First-principles data

formula; symmetry; system; theory; remark; calculated bandgap energy [eV]; experiment
In2PAs; I-42d; +0.5% uniaxial strain along [001]; DFT-HSE06; -; 0.64; -
GaAlPSb; Cm; -; HSE06@PBE; -; 1.08; -
trigonal ordered Ge₀.₇₅Sn₀.₂₅; P3m1; -; PW91; -; 0.00; -
tetragonal HfZr₂GeO₈; P-4m2; pressurized to 16 GPa; HSE06@PBE; -; 2.78; -
orthorhombic TaSbO₅; Cmmm; -; HSE06@PBE; -; 1.90; -
monoclinic HfZr₂TiN₄; C2/m; -; vdW-DF-cx; -; 0.00; -
orthorhombic GaAlNP; Pmc2₁; -1.5% biaxial strain parallel to (001); HSE06@PBE; -; 0.99; -
ZrSn3O8; P2; -; HSE06@PBE; -; 4.12; -
orthorhombic Co₅PdGe₂Si; Amm2; pressurized to 3 GPa; TPSS; -; 0.00; -
AlN; F-43m; -; GW (G0W0 from PBE); -; 4.72; band gap 5.34 eV (zinc blende, indirect)
rhombohedral ordered AlP₀.₅As₀.₅; R3m; +3% biaxial strain parallel to (0001); GW (G0W0 from PBEsol); -; 1.92; -
rock-salt GaN; Fm-3m; -; AM05; -; 0.47; GaN (phase not stated): band gap 3.5 eV (300 K, direct, approximate)
cubic PdCuCoSn; F-43m; pressurized to 5 GPa; DFT-PBEsol; -; 0.00; -
cubic KSrNbTaO₆; F-43m; -; DFT-PBEsol; -; 0.00; -
Ag6TeSe5; P3m1; +1.5% uniaxial strain along [0001]; DFT-r2SCAN; -; 0.00; -
ReMoO6; Cmmm; -; WC; -; 0.00; -
cubic RuGe; F-43m; -; DFT-HSE06; -; 0.72; RuGe (B20 cubic, P213): band gap 0.15 eV (ceramic, electrical resistivity)
trigonal LiCrAsBr; P3m1; -; HSEsol; -; 1.06; -
trigonal Ca₃SnI₈; P3m1; -0.5% biaxial strain parallel to (0001); HSE06@PBE; -; 2.73; -
orthorhombic La₂ScTaO₇; Cmmm; -; DFT-HSE06; -; 4.19; -
orthorhombic Sn₂ZrTiO₆; Pmm2; uniaxially strained by +3% along [001]; HSE03; doubtful: the step to a band edge, which was taken from another method's bands, may not hold here; 2.62; -
cubic RbNbO₃; -; using the KNbO₃ cell parameters; GW (G0W0 from PBE); -; 2.31; -
trigonal ordered GaSe₀.₂₅S₀.₇₅; P3m1; -0.8% biaxial strain parallel to (0001); GW (G0W0 from PBE); -; 2.29; -
cubic Sn₂BiTaO₆; Fm-3m; -; DFT-PBEsol; -; 0.15; -